| crystal | space group | case | functional | result | experimental value |
|---|---|---|---|---|---|
| rutile germania | - | +0.5% uniaxial strain along [100] | PBEsol | computed lowest direct band-gap energy E<sub>dir</sub> 1.552 eV | unstrained GeO2 (rutile, P42/mnm): band gap 4.6 eV (single crystal, spectroscopic ellipsometry) |
| W<sub>2</sub>IrPtNi<sub>2</sub> | P4mm | - | WC | computed bandgap 0.00 eV | - |
| carbon dioxide | Pbcn | at 4 GPa | r2SCAN+D4 | computed bandgap 7.40 eV | - |
| Cd<sub>4</sub>Hg<sub>3</sub>Se<sub>3</sub>Te<sub>4</sub> | R3m | - | PET-OMAD-S (machine-learned potential) | Voigt–Reuss–Hill shear modulus 12.88 GPa; Young's modulus (Voigt–Reuss–Hill average) 35.26 GPa; elastic stiffness coefficient c<sub>11</sub> 66.87 GPa; elastic stiffness coefficient c<sub>12</sub> 36.11 GPa; elastic stiffness coefficient c<sub>13</sub> 31.39 GPa; elastic stiffness coefficient c<sub>33</sub> 70.68 GPa | - |